DFT-PBE predicts that Cu replacing Al (Cu_Al) in cubic ZnAl3 (#221) (1 out of 24) has a lattice constant a of 4.008 Å, a mean distance from the doped site to its 12 nearest neighbours of 2.792 Å and a change in volume per atom of -1.221 %.
Experiment gives LiInTe2 (I-42d) a = 6.419, c = 12.486 Å (tetragonal) and a density of 4.87 g/cm³ (tetragonal). DFT-PBE predicts that chalcopyrite LiInTe2 (I-42d) has a lattice constant a of 6.520 Å, a lattice constant c of 12.77 Å, a density of 4.611 g/cm³, a mean distance to the nearest neighbour of 2.792 Å and a shortest distance between two atoms of 2.779 Å.
DFT-PBEsol predicts that monoclinic GaInZnTe4 (#5) has a lattice constant a of 8.461 Å, a lattice constant b of 12.14 Å, a lattice constant c of 5.988 Å, a density of 5.802 g/cm³, a mean distance to the nearest neighbour of 2.667 Å and a mean distance from In to its 4 nearest neighbours of 2.804 Å.
In the lab, CsH (Pm-3m) shows a = 3.82 Å (powder, 100 K). DFT-PBE predicts that CsCl-type CsH (#221) has a lattice constant a of 3.850 Å.
DFT-PBEsol predicts that Ca replacing K (Ca_K) in tetragonal NiKPS4 (#136) (1 out of 4) has a lattice constant a of 8.182 Å, a lattice constant c of 10.31 Å, a mean distance from the doped site to its 8 nearest neighbours of 3.053 Å and a change in volume per atom of -5.522 %.
DFT-PBE predicts that Sc replacing Hf (Sc_Hf) in C11b CuHf2 (1 out of 18) has a lattice constant a of 3.177 Å, a lattice constant c of 11.18 Å, a mean distance from the doped site to its 12 nearest neighbours of 3.045 Å and a change in volume per atom of 0.041 %.
DFT-PBE predicts that cubic CoFeCrSi (#216) (remark: doubtful) has a lattice constant a of 5.657 Å.
DFT-PBE gives Al substituting for Si (next to 2 Pd, 4 Pt and 2 Si) in Pt3PdGeSi3 (Pm) (8.33% Al) a lattice constant a of 5.691 Å, a lattice constant b of 3.619 Å, a lattice constant c of 6.098 Å, a mean distance from the doped site to its 8 nearest neighbours of 2.648 Å and a change in volume per atom of 0.154 %.
DFT (r2SCAN) gives trigonal ordered W0.5Mo0.5Al5 (#149) a lattice constant a of 4.867 Å and a lattice constant c of 8.824 Å.
DFT-PBEsol predicts that Al replacing Ge (Al_Ge) (site 3 of 5) in monoclinic ordered Ge2.5Si0.5N4 (#6) (with 10% aluminum) has a lattice constant a of 8.016 Å, a lattice constant b of 3.048 Å, a lattice constant c of 7.988 Å, a mean distance from the doped site to its 4 nearest neighbours of 1.857 Å and a change in volume per atom of 0.353 %.
DFT-PBEsol predicts that B replacing C (B_C) in AlZr2C MAX phase (1 out of 8) has a lattice constant a of 3.301 Å, a lattice constant c of 14.55 Å, a mean distance from the doped site to its 6 nearest neighbours of 2.326 Å and a change in volume per atom of 0.833 %.
Experimentally, MgSiP2 (I-42d) has a = 5.72, c = 10.11 Å. DFT-PBEsol predicts that chalcopyrite MgSiP2 has a lattice constant a of 5.735 Å and a lattice constant c of 10.08 Å.
DFT-PBEsol gives orthorhombic Al2YN3 (#36) a lattice constant a of 10.13 Å, a lattice constant b of 5.755 Å, a lattice constant c of 5.104 Å, a density of 4.126 g/cm³, a mean distance to the nearest neighbour of 1.950 Å and a shortest distance between two atoms of 1.879 Å.
DFT-PBEsol predicts that monoclinic Sc2GeSiO7 (#8) (remark: doubtful) has a lattice constant a of 6.477 Å.
DFT (LDA) predicts that Mg replacing Ti (Mg_Ti) (site 1 of 3) in rhombohedral Al2Ti5C3 (#166) (1 out of 20) has a lattice constant a of 3.031 Å, a lattice constant c of 47.93 Å, a mean distance from the doped site to its 6 nearest neighbours of 2.231 Å and a change in volume per atom of 0.848 %.
DFT-PBE gives Ge substituting for Sb in Ag3SbSe3 (R3c) (1 in 4) a lattice constant a of 11.36 Å, a lattice constant c of 9.563 Å, a mean distance from the doped site to its 3 nearest neighbours of 2.557 Å and a change in volume per atom of -2.090 %.